Benchmark for FeNbTe2 (P21/c)

### Volume
| source | value | notes |
|---|---|---|
| r2SCAN+rVV10 | 23.8 Å³/atom | calculated |
| measured | 22.91 Å³/atom | 293 K, diffraction |